{"compound": "SrSnS3", "space_group": "Cmcm", "system": "neutral Sr interstitial, 30-atom cell, from the pure elements", "method": "LAK", "remark": "doubtful: it includes the strain energy of another functional's geometry", "defect formation energy [eV]": 1.4}
{"compound": "ScO2", "space_group": "C2/m", "system": "(010) surface, 6.7 Å film", "method": "HSE06", "mean distance to the nearest neighbour [Å]": 1.820, "distance between the film's outermost nuclei [Å]": 5.195, "shortest distance between two atoms [Å]": 1.418}
{"compound": "Ag5InSn", "space_group": "P4/mmm", "system": "neutral Sn vacancy, 28-atom cell", "method": "r²SCAN", "remark": "doubtful", "density of states within about 0.4 eV of the Fermi level [states/eV per atom]": 0.349}
{"compound": "Ni3Bi2Te2", "space_group": "C2/m", "system": "(110) surface, 11.3 Å film", "method": "HSE06", "work function [eV]": 4.5}
{"compound": "Nb", "space_group": "P63/mmc", "method": "optB88-vdW", "density of states within about 0.4 eV of the Fermi level [states/eV per atom]": 0.892}
{"compound": "RaI₄", "space_group": "P-1, No. 2", "method": "OFR2", "remark": "doubtful: it includes the strain energy of another functional's geometry", "energy of formation [eV/atom]": -1.4}
{"compound": "Sc₄IrCu₂In", "space_group": "R-3m, No. 166", "system": "(11-20) facet, 7.0 Å film", "method": "PBEsol", "surface energy [J/m2]": 1.4}
{"compound": "WPd₂", "space_group": "Immm, No. 71", "system": "(100) facet, 5.5 Å film", "method": "r²SCAN", "work function [eV]": 4.7}
{"compound": "BaSrMg₄Ti₄O₁₄", "space_group": "Cm, No. 8", "method": "SevenNet-l3i5 (machine-learned potential)", "energy of formation [eV/atom]": -2.9}
{"compound": "Hf₄TiN₅", "space_group": "I4/m, No. 87", "system": "(110) facet, 14.9 Å film", "method": "r2SCAN+D3(BJ)", "surface energy [J/m2]": 2.9}
{"compound": "U₂Ir₂Sn", "space_group": "P4/mbm, No. 127", "system": "In-for-Sn substitution, 25% In", "method": "LDA", "density of states within about 0.4 eV of the Fermi level [states/eV per atom]": 2.276, "spin polarisation near the Fermi level [%]": 35.52, "largest spin moment on one atom [μB]": 0.724}
{"compound": "MgZn₃S₂Se₂", "space_group": "P3m1, No. 156", "method": "DD-RSH-CAM", "theoretical widest gap near the Fermi level [eV]": 3.305, "theoretical gap between filled and empty levels [eV]": 3.305}
{"compound": "Sc2Ir", "space_group": "Fd-3m", "system": "Ru substituting for Ir, 1 in 8", "method": "HSE06", "substitution energy [eV]": 1.2}
{"compound": "NiCu₂Sn₄", "space_group": "C2/m, No. 12", "system": "(001) facet, 10.3 Å film", "method": "HSE06", "theoretical band gap [eV]": 0.0}
{"compound": "HfTi₄MoSi₄", "space_group": "P4/m, No. 83", "method": "PET-OMat-S (machine-learned potential)", "elastic Debye temperature [K]": 538.2}
{"compound": "Rb₂TeCl₆", "space_group": "I4/m, No. 87", "method": "r²SCAN", "theoretical band gap [eV]": 2.8, "experimental value": "Rb2TeCl6 (Fm-3m): optical gap = 2.38 eV (300 K, diffuse reflectance)"}